Simulation summary

Nb2NO [R-3m] | DFT (PBE) | formation energy -1.25 eV/atom
trigonal TiWC [#156], ε_biax = +2% in the (10-10) plane | TPSS (remark: doubtful) | density of electronic states g(E) within roughly 0.2 eV on either side of the Fermi level 0.284 states/eV per atom
GeSi2 [P-3m1], -2% biaxial strain in the (0001) plane | r2SCAN meta-GGA | hole effective mass (harmonic mean over directions) 0.185 m0 | strain energy 11.79 meV per atom | mean in-plane stress (negative in compression) -4.650 GPa
hexagonal tin [#194] | DFT (PBE) | mass per unit volume 5.367 g/cm3 | ⟨d_NN⟩ 2.874 Å | unit-cell parameter a 4.699 Å | unit-cell parameter c 15.36 Å | average nearest-neighbor distance at the 4-coordinate Sn site 2.879 Å [experimental value: Sn (white tin, I41/amd): density 7.28 g/cm³ (293 K)]
rhombohedral chromium tribromide, ε_biax = -1.5% in the (0001) plane, all other strains zero | r²SCAN+rVV10 (remark: doubtful) | conduction-band effective mass 1.74 m0
ScGeSbTe4, sheet | DFT-LDA (remark: doubtful) | VBM depth below vacuum 5.00 eV
Al2PAs [R3m], -0.75% uniaxial strain along [11-20] | mBJ | calculated minimum vertical band gap 2.838 eV
monoclinic YLuSi2O7 [#12] | DFT (PBEsol) | conduction-band effective mass 0.48 m0
rhombohedral antimony(III) telluride [#166] | optB88-vdW | compression modulus 18 GPa [experimental value: bulk modulus 36.1 GPa (alpha, rhombohedral, powder, equation of state from earlier experiments)]
InGaZnO4 [R3m], +2.4% uniaxial strain along [11-20], other dimensions held | DFT (PBE) | strain energy 4.492 meV per atom | tension-positive uniaxial stress 5.172 GPa
TiMoRu6 [P-6m2], -0.8% biaxial strain in the (11-20) plane | DFT (PBEsol) | density of electronic states g(E) within roughly 0.2 eV on either side of the Fermi level 1.226 states/eV per atom | strain energy 2.803 meV per atom | mean in-plane stress (negative in compression) -3.867 GPa
BiSb3Te6, ultrathin sheet, ε_biax = +3% in plane | DFT-LDA | conduction-band effective mass 0.08 m0
rhombohedral ordered Sc0.625Al0.375N [#166], P = 4 GPa | r²SCAN+rVV10 | conduction-band effective mass 0.35 m0
trigonal Ta2WCN2 [#156] | DFT (PBEsol) | formation energy -0.92 eV/atom
trigonal ordered W0.5Mo0.5Se1.5Te0.5 [#156] | rev-vdW-DF2 | calculated bandgap energy 0.75 eV
monoclinic MgZn5O6 [#8] | r2SCAN meta-GGA | hole effective mass (harmonic mean over directions) 0.695 m0